According to rev-vdW-DF2, MoWS$_{2}$Te$_{2}$ in P$\bar{6}$m2 (remark: doubtful) has an elastic constant C44 of 15.91 GPa and a Poisson's ratio (Hill average) of 0.232.

At the MACE-MPA-0 (machine-learned potential) level, TiTaN$_{2}$ in P$\bar{6}$m2 shows an elastic constant C44 of 52.62 GPa, a Poisson's ratio (Hill average) of 0.320, a longitudinal speed of sound in a polycrystal of 6.826 km/s, a transverse speed of sound in a polycrystal of 3.512 km/s and an elastic Debye temperature of 536.5 K.

At the PET-OMAD-S (machine-learned potential) level, wurtzite MgTe in P63mc shows an elastic constant C44 of 10.06 GPa, a Poisson's ratio (Hill average) of 0.358, a longitudinal speed of sound in a polycrystal of 3.694 km/s, a transverse speed of sound in a polycrystal of 1.739 km/s and an elastic Debye temperature of 181.0 K.

According to PET-MAD-S 1.6 (machine-learned potential), InScN$_{2}$ in R$\bar{3}$m has an elastic constant C44 of 89.94 GPa, a Poisson's ratio (Hill average) of 0.253, a longitudinal speed of sound in a polycrystal of 7.267 km/s, a transverse speed of sound in a polycrystal of 4.177 km/s and an elastic Debye temperature of 604.8 K.

At the MACE-MPA-0 (machine-learned potential) level, Al$_{3}$PAsSb in P3m1 shows an elastic constant C44 of 28.65 GPa, a Poisson's ratio (Hill average) of 0.310, a Vickers hardness (empirical estimate) of 4.746 GPa, a longitudinal speed of sound in a polycrystal of 5.686 km/s, a transverse speed of sound in a polycrystal of 2.985 km/s and an elastic Debye temperature of 343.6 K.

At the PET-OMat-S (machine-learned potential) level, NaGe$_{2}$ in P$\bar{3}$m1 shows an elastic constant C44 of 7.02 GPa, a Poisson's ratio (Hill average) of 0.316, a longitudinal speed of sound in a polycrystal of 3.454 km/s, a transverse speed of sound in a polycrystal of 1.791 km/s and an elastic Debye temperature of 205.1 K.

According to SevenNet-0 (machine-learned potential), Rb$_{3}$CsH$_{2}$Br$_{2}$ in I4/mmm has an elastic constant C44 of 23.94 GPa, a Poisson's ratio (Hill average) of 0.248, a longitudinal speed of sound in a polycrystal of 3.923 km/s, a transverse speed of sound in a polycrystal of 2.271 km/s and an elastic Debye temperature of 216.6 K.

According to PET-OMat-S (machine-learned potential), SnSiC2 in R3m has an elastic constant C44 of 104.6 GPa.

At the PET-OMat-S (machine-learned potential) level, V$_{5}$TaN$_{6}$ in P$\bar{6}$m2 shows an elastic constant C44 of 209.3 GPa.

In experiments on Pt (Fm-3m), the C44 is 76 GPa (fcc), the Poisson's ratio is 0.38 (fcc, commercial purity), the longitudinal speed of sound is 3.96 km/s (298 K), the transverse speed of sound is 1730 m/s (293 K) and the Debye temperature is 230 K (fcc). At the DFT-r2SCAN level, fcc Pt shows an elastic constant C44 of 55.74 GPa, a Poisson's ratio (Hill average) of 0.414, a longitudinal speed of sound in a polycrystal of 3.963 km/s, a transverse speed of sound in a polycrystal of 1.518 km/s and an elastic Debye temperature of 206.0 K.

According to PET-OMat-S (machine-learned potential), NbSiC2 in R3m has an elastic constant C44 of 48.82 GPa, a Poisson's ratio (Hill average) of 0.313, a longitudinal speed of sound in a polycrystal of 7.745 km/s, a transverse speed of sound in a polycrystal of 4.040 km/s and an elastic Debye temperature of 580.3 K.

According to SevenNet-0 (machine-learned potential), Ru5Ni in P-6m2 has an elastic constant C44 of 29.84 GPa.

According to PET-OMat-S (machine-learned potential), Pb$_{2}$Os$_{3}$La in P6/mmm has an elastic constant C44 of 37.53 GPa.

At the PET-OMat-S (machine-learned potential) level, Hf$_{2}$ZnMnO$_{6}$ in R3 shows an elastic constant C44 of 29.29 GPa, a Poisson's ratio (Hill average) of 0.361, a longitudinal speed of sound in a polycrystal of 5.105 km/s, a transverse speed of sound in a polycrystal of 2.378 km/s and an elastic Debye temperature of 346.4 K.

Experiment gives AgMg (Pm-3m) a C44 of 47.55 GPa (single crystal, 300 K, ultrasonic pulse-echo). According to DFT-PBE, B2 AgMg has an elastic constant C44 of 48.86 GPa, a Poisson's ratio (Hill average) of 0.305, a longitudinal speed of sound in a polycrystal of 4.157 km/s, a transverse speed of sound in a polycrystal of 2.202 km/s and an elastic Debye temperature of 276.9 K.

According to MACE-MPA-0 (machine-learned potential), Ta6AlSiC4 in P-6m2 has an elastic constant C44 of 170.7 GPa.

At the PET-OMat-S (machine-learned potential) level, PbFe$_{2}$BaO$_{6}$ in P4/mmm shows an elastic constant C44 of 86.12 GPa, a Poisson's ratio (Hill average) of 0.263, a longitudinal speed of sound in a polycrystal of 5.429 km/s, a transverse speed of sound in a polycrystal of 3.080 km/s and an elastic Debye temperature of 438.4 K.

At the PET-MAD-S 1.6 (machine-learned potential) level, ScH$_{2}$F in P4/mmm shows an elastic constant C44 of 15.66 GPa, a Poisson's ratio (Hill average) of 0.295, a longitudinal speed of sound in a polycrystal of 7.229 km/s, a transverse speed of sound in a polycrystal of 3.899 km/s and an elastic Debye temperature of 522.4 K.

According to PET-MAD-S 1.6 (machine-learned potential), Al$_{2}$CS in R$\bar{3}$m has an elastic constant C44 of 81.17 GPa, a Poisson's ratio (Hill average) of 0.175, a longitudinal speed of sound in a polycrystal of 9.353 km/s, a transverse speed of sound in a polycrystal of 5.872 km/s and an elastic Debye temperature of 842.3 K.

At the PET-OMat-S (machine-learned potential) level, CoIr$_{2}$Ru$_{2}$ in R3m shows an elastic constant C44 of 152.8 GPa, a Poisson's ratio (Hill average) of 0.237, a longitudinal speed of sound in a polycrystal of 5.707 km/s, a transverse speed of sound in a polycrystal of 3.352 km/s and an elastic Debye temperature of 463.4 K.

Experiment gives GeTe (R3m) a Poisson's ratio of 0.25 (rhombohedral, ceramic, 300 K, derived from ultrasonic sound velocities), a longitudinal speed of sound of 3.3 km/s (polycrystal, resonant ultrasound spectroscopy), a transverse speed of sound of 1.8 km/s (polycrystal, resonant ultrasound spectroscopy) and a Debye temperature of 205 K (trigonal, distorted NaCl, calorimetric, 3-D Debye fit to heat capacity, 50 K to room temperature). At the MACE-MPA-0 (machine-learned potential) level, alpha-GeTe in R3m shows an elastic constant C44 of 13.77 GPa, a Poisson's ratio (Hill average) of 0.292, a longitudinal speed of sound in a polycrystal of 2.957 km/s, a transverse speed of sound in a polycrystal of 1.602 km/s and an elastic Debye temperature of 174.1 K.

According to MACE-MPA-0 (machine-learned potential), Sn$_{2}$GeS$_{3}$ in P$\bar{3}$m1 has an elastic constant C44 of 38.28 GPa, a Poisson's ratio (Hill average) of 0.330, a longitudinal speed of sound in a polycrystal of 4.439 km/s, a transverse speed of sound in a polycrystal of 2.237 km/s and an elastic Debye temperature of 261.1 K.

At the PET-OMAD-S (machine-learned potential) level, Sr6GaP5 in P63/mcm shows an elastic constant C44 of 20.54 GPa, a Poisson's ratio (Hill average) of 0.240, a longitudinal speed of sound in a polycrystal of 4.455 km/s, a transverse speed of sound in a polycrystal of 2.604 km/s and an elastic Debye temperature of 273.8 K.

At the PET-MAD-S 1.6 (machine-learned potential) level, TiSiC$_{2}$ in P6$_{3}$mc shows an elastic constant C44 of 79.46 GPa.

According to PET-MAD-S 1.6 (machine-learned potential), Zn$_{4}$S$_{3}$Se in P3m1 has an elastic constant C44 of 27.77 GPa, a Poisson's ratio (Hill average) of 0.301, a longitudinal speed of sound in a polycrystal of 5.078 km/s, a transverse speed of sound in a polycrystal of 2.707 km/s and an elastic Debye temperature of 329.8 K.

At the PET-OMAD-S (machine-learned potential) level, MgGeN2 in R3m shows an elastic constant C44 of 52.32 GPa.

At the DFT-PBE level, AlGa$_{2}$P$_{2}$Sb in P3m1 (lattice fixed to that of Ga$_{2}$AlAs$_{2}$Sb) shows an elastic constant C44 of 32.44 GPa, a Poisson's ratio (Hill average) of 0.181, a longitudinal speed of sound in a polycrystal of 4.856 km/s, a transverse speed of sound in a polycrystal of 3.029 km/s and an elastic Debye temperature of 336.4 K.

At the PET-OMat-S (machine-learned potential) level, CrTiCa$_{2}$O$_{6}$ in P4/mmm shows an elastic constant C44 of 94.31 GPa, a Poisson's ratio (Hill average) of 0.323, a longitudinal speed of sound in a polycrystal of 8.118 km/s, a transverse speed of sound in a polycrystal of 4.152 km/s and an elastic Debye temperature of 615.4 K.

Measurements on Rh (Fm-3m) find a C44 of 184.1 GPa (single crystal, 300 K), a Poisson's ratio of 0.27, a longitudinal speed of sound of 6 km/s (polycrystal), a transverse speed of sound of 3.64 km/s (polycrystal) and a Debye temperature of 480 K (compiled low-temperature limit). According to DFT-PBE, face-centered cubic Rh has an elastic constant C44 of 185.8 GPa, a Poisson's ratio (Hill average) of 0.253, a longitudinal speed of sound in a polycrystal of 6.237 km/s, a transverse speed of sound in a polycrystal of 3.588 km/s and an elastic Debye temperature of 489.6 K.

At the DFT-r2SCAN level, AlPd in Pm$\bar{3}$m (lattice fixed to that of PdCu) shows an elastic constant C44 of 119.2 GPa, a Poisson's ratio (Hill average) of 0.355, a longitudinal speed of sound in a polycrystal of 6.327 km/s, a transverse speed of sound in a polycrystal of 3.000 km/s and an elastic Debye temperature of 424.3 K.

According to PET-OMat-S (machine-learned potential), Zn$_{2}$AsI in R3m (remark: doubtful: it relaxed to a cell whose proportions differ from the given one's by over 8%) has an elastic constant C44 of 11.13 GPa.

At the MACE-MPA-0 (machine-learned potential) level, MnPtAs in P42/mmc shows an elastic constant C44 of 23.65 GPa, a Poisson's ratio (Hill average) of 0.404, a longitudinal speed of sound in a polycrystal of 3.984 km/s, a transverse speed of sound in a polycrystal of 1.596 km/s and an elastic Debye temperature of 204.0 K.